Simulation summary

Formula & Space group & Functional & Lattice parameter a [Å] & c lattice constant [Å] & experiment \\
\hline
CaZn$_{2}$N$_{2}$ & P$\bar{3}$m1 & PBE & 3.473 & 6.039 & a = 3.464, c = 6.01 Å (powder X-ray diffraction) \\